Calculated properties

tetragonal Al₂InBN₄ [#111], under 2.5 GPa | r2SCAN50 | calculated bandgap: 6.3 eV
tetragonal Rh₂RuTa [#123] | PBEsol+SOC | calculated bandgap: 0.0 eV
rhombohedral HfSrO₃ [#167] | DD-RSH-CAM | calculated bandgap: 7.1 eV [measured: HfSrO3 (cubic perovskite, Pm-3m): band gap 6.1 eV]
In4SiGeS2Te4 [Amm2] | r2SCAN meta-GGA | calculated bandgap: 0.0 eV
tetragonal La₂SrS₂F₄ [#139], +1% biaxial strain parallel to (001), zero out-of-plane strain | evGW@r2SCAN | calculated bandgap: 4.5 eV
tetragonal Mg₂BaSb₂ [#139] | sX-LDA | calculated bandgap: 0.6 eV
rhombohedral Sb₂Te₃, +1.2% shear deformation between [112̄0] and [0001] | r2SCAN+D4+SOC (remark: doubtful: the gap is so narrow that the bands may be crossed or inverted) | calculated bandgap: 0.1 eV [measured: unstrained Sb2Te3 (rhombohedral, R-3m): band gap 0.3 eV]
rhombohedral Pb₇Se₅Te₂ [#166] | optB88-vdW | calculated bandgap: 0.5 eV
rhombohedral AlV₃Ta₂ [#166] | HISS | calculated bandgap: 0.0 eV
tetragonal In₂Zn₂NiPdTi₂ [#115] | HISS | calculated bandgap: 0.0 eV
rhombohedral ZnMgLi₂H₆ [#146] | PBEsol+D3 | calculated bandgap: 2.3 eV
monoclinic Sb₆S₂Se₂Te₅ [#12] | HSE06+D3(BJ) | calculated bandgap: 0.5 eV
rhombohedral InSc₃Cd₂O₈ [#166] | CAM-B3LYP | calculated bandgap: 7.1 eV
triclinic CsAsH [#2] | DFT-LDA | calculated bandgap: 0.3 eV
orthorhombic CuZnAu₄Cd₂Ba₂ [#21], with the lattice vectors of Ba₂Cd₂Au₄ZnAg | HSE06 hybrid DFT | calculated bandgap: 0.0 eV
tetragonal AlPd₂Nb [#123] | v2-sregTM | calculated bandgap: 0.0 eV
TaRuCoAl [P4mm] | HSE06 hybrid DFT | calculated bandgap: 0.0 eV
tetragonal Na₂KRbS₂ [#99] | HSE06 hybrid DFT | calculated bandgap: 3.4 eV
CsLiSe [P4/nmm] | LDA (VWN) | calculated bandgap: 2.3 eV
hexagonal ReHfSi [#189], with the lattice vectors of TaReSi | DFT-LDA | calculated bandgap: 0.0 eV
monoclinic Cu₃AgO₂ [#3] | HSE06 hybrid DFT | calculated bandgap: 1.7 eV
orthorhombic PdRb₂F₃Cl [#38] | LC-ωPBE | calculated bandgap: 9.4 eV
rhombohedral TlRb₂NaCl₆ [#148] | DD-PBE0 | calculated bandgap: 4.8 eV
C2H3AgClN [P21/m], at 6 GPa | evGW0@PBEsol | calculated bandgap: 5.0 eV
tetragonal Zn₄BeS₅ [#119] | BEEF-vdW | calculated bandgap: 2.5 eV
cubic AlGa₃N₄ [#215], +2.4% biaxial strain parallel to (001) | DD-r2SCANH | calculated bandgap: 3.8 eV [measured: AlGa3N4 (alloy, P63mc): band gap 3.95 eV (film, 106 nm, 300 K, spectroscopic ellipsometry)]
tetragonal RuTaZr [#107] | HSE12s | calculated bandgap: 0.0 eV
orthorhombic MgSiN₂ [#33], -1.2% [100] uniaxial strain | r2SCAN+D3(BJ) | calculated bandgap: 4.8 eV [measured: unstrained MgSiN2 (wurtzite-type superstructure, orthorhombic, Pna21): band gap 5.6 eV (powder, X-ray absorption and emission spectroscopy)]
rhombohedral LaBN₂ [#166], -2.25% biaxial strain parallel to (101̄0), zero out-of-plane strain | HSE06 hybrid DFT | calculated bandgap: 3.7 eV
trigonal VTiHfN₃ [#156], -0.8% biaxial strain parallel to (0001) | HSE06 hybrid DFT | calculated bandgap: 0.0 eV
tetragonal GaCu₂Mg [#123], +1.2% shear deformation between [100] and [001] | DFT-LDA | calculated bandgap: 0.0 eV
hexagonal Al₂AgCuO₄ [#187], 1:1 superlattice | DFT (PBEsol) (remark: doubtful: two programs disagree under PBEsol) | calculated bandgap: 1.2 eV